First-principles data

With DFT (r2SCAN), we obtain for Sc5Ni2Al3 (Cmcm) a ρ(300 K) of 83.0 uOhm cm.
Calculations on RuLiO2 (Pnnm, orthorhombic) with r2SCAN, with independent particles yield a 248 nm k value of the film of 0.67 and a 248 nm refractive index (RI) of the film of 2.24.
Calculations on 1T-VSe2 (P-3m1, trigonal) with r2SCAN+rVV10 yield a ΔHf of -0.85 eV/atom.
With hybrid DFT (HSE06), we obtain for NdBO3 (P-1, triclinic) (remark: 4f levels left out) a theoretical Eg of 6.79 eV.
With hybrid DFT (HSE06), we obtain for chalcopyrite ZnSiP2 (I-42d, tetragonal) (temperature: 300) a lattice thermal conductivity along the c axis at 300 K (BTE, HSE06) of 28.05 W/(m K).
With DFT (r2SCAN), we obtain for Zn4KP3 (R-3m, rhombohedral) a theoretical Eg of 0.73 eV.
Calculations on MnMg4Te4Se (I-4, tetragonal) with hybrid DFT (HSE06) (remark: with a line 97% as strong at 233 cm⁻¹) yield a wavenumber of the most intense infrared band calculated with HSE06 of 258 cm⁻¹.
With r2SCAN+rVV10, we obtain for the (321) face of Ag4TeSe5 (I4/m, tetragonal) an E_surf of 0.56 J/m2.
With r2SCAN, Reuss's bound at 300 K, we obtain for cubic antiperovskite K3OI a r2SCAN Reuss-averaged bulk modulus at 300 K of 19.4 GPa.
With DFT (r2SCAN), we obtain for Mn2Hf (P63/mmc, hexagonal) a ΔHf of -0.19 eV/atom. In the lab, it shows a formation enthalpy of -60.9 kJ/mol (powder, high-temperature direct synthesis calorimetry).
Calculations on Ga2CaSi2O8 (P-1, triclinic) (gap: HSE06, wavelength: 589, thickness: 500) with r2SCAN+rVV10 yield a theoretical Kane energy at the minimum direct band gap of 0.00 eV.
Calculations on huntite-type LaSc3B4O12 with r2SCAN+U yield a shear elastic modulus of 47 GPa and a Young's modulus of elasticity of 129 GPa.
Calculations on the (11-20) face of GaFe3Si2 (P6/mmm, hexagonal) with DFT (r2SCAN) yield an E_surf of 2.11 J/m2.
Calculations on HgTi2N (P63/mmc, hexagonal) with DFT (r2SCAN) yield a mean atomic volume of 14.2 Å^3/atom.
Calculations on GaSrLi4 (Pmma, orthorhombic) with DFT (r2SCAN) yield a ΔHf of -0.14 eV/atom.
Calculations on CdSbSe2Cl (Pnma, orthorhombic) with r2SCAN+rVV10 yield an electron effective mass in the lightest direction of 0.15 m0, a heaviest principal electron mass of 2.88 m0, an energy separation to the next conduction band at the CBM of 0.33 eV, a minimum interband spacing to the next-higher band over near-edge electron states of 0.00 eV, a magnitude of the exchange splitting of the conduction band edge of 0.00 eV and an effective hole mass mh* along the direction of smallest mass of 1.81 m0.
With DFT (r2SCAN), we obtain for the (210) face of InNaCs2Cl6 (Fm-3m, cubic) an E_surf of 0.25 J/m2.
Calculations on In2ZnTe4 (P2/m, monoclinic) with hybrid DFT (HSE06) yield a theoretical lowest direct bandgap of 1.18 eV. Experimentally, In2ZnTe4 (phase not stated) has a smallest direct gap of 1.87 eV (300 K, unpolarized, reflection).
With DFT (r2SCAN), we obtain for the (41-50) face of Ir3Mg13 (R-3c, rhombohedral) an E_surf of 1.07 J/m2.
Calculations on ilmenite-type NbNaO3 (R-3, rhombohedral) with DFT (r2SCAN) yield a highest principal lattice thermal conductivity (LTC) at 300 K from an r2SCAN phonon BTE calculation of 6.13 W/(m K).
Calculations on Co2Na3SbO6 (C2/m, monoclinic) with r2SCAN+U (remark: the magnetic order is undecided) yield a largest atomic magnetic moment of 2.62 μB, a magnetic polarization J of 0.53 T and a magnetic energy difference ΔE = E_other − EFM (lowest-energy other order) of 0.0 meV per magnetic atom. In experiments on it, the ordered moment is 1.79 μB (for Co, 1.5 K, neutron powder diffraction).
With r2SCAN+rVV10, we obtain for the (110) face of Bi2Sr3BaO (I4mm, tetragonal) an E_surf of 0.71 J/m2.
Calculations on MnK3O3 (P21/c, monoclinic) with HSE06, on the structure from r2SCAN yield an ε∞ of 2.88.
With linear response in r2SCAN, we obtain for NiCoSi4 (R-3m, rhombohedral) an electron-phonon coupling constant λ of 0.22.
Calculations on RuTm (Pm-3m, cubic) with r2SCAN, with independent particles yield a 193 nm k value of the film of 2.15, a 193 nm refractive index (RI) of the film of 1.38 and a thickness for OD 3 at 193 nm of 51 nm.
With r2SCAN+rVV10, we obtain for SbSiTe3 (R-3, rhombohedral) a shear elastic modulus of 14 GPa and a Young's modulus of elasticity of 35 GPa.
With DFT (r2SCAN), we obtain for Sn2Ni2NbSc (R3m, rhombohedral) a ΔHf of -0.58 eV/atom.
With hybrid DFT (HSE06), we obtain for Al6Mg4O13 (I-43m, cubic) a theoretical lowest direct bandgap of 5.62 eV.
Calculations on the (110) face of InMg2AgS4 (Pmn21, orthorhombic) with DFT (r2SCAN) yield an ionization potential of 6.12 eV.
With DFT (r2SCAN), we obtain for the (010) surface of Mg4TeSe3 (Pmn21) an ionization potential of 6.11 eV.
With Boltzmann equation in r2SCAN, with Au's mass set to 63.5, we obtain for LuAuO2 (R-3m) (temperature: 300, mass of: Au, mass: 63.5) an off-diagonal share of the phonon thermal conductivity at 300 K from r2SCAN Boltzmann transport with one atomic species assigned a different mass of 1.02 %, a four-phonon contribution to the total scattering rate of heat-carrying phonons at 300 K with one element's mass modified (BTE, r2SCAN) of 24.7 %, a κ-weighted median phonon MFP at 300 K with mass substitution on one element (Boltzmann transport, r2SCAN meta-GGA) of 177.1 nm, a κph,a (300 K, r2SCAN BTE, modified mass for one atomic species) of 11.61 W/(m K), a b-direction κph at 300 K from the Peierls–Boltzmann equation at the r²SCAN level, with one element assigned a different atomic mass of 11.61 W/(m K) and a c-axis lattice thermal conductivity at 300 K from the Boltzmann transport equation in r2SCAN with the atomic mass of one element altered of 11.61 W/(m K).
Calculations on Pb12Ba4Li (Im-3m, cubic) with DFT (r2SCAN) yield a crystallographic density Dx of 9.07 g/cm3, an energy above the convex hull of competing phases of 39 meV per atom, an atomisation energy per atom of 3.02 eV/atom and an electronic DOS g(EF) of 0.58 per eV per atom.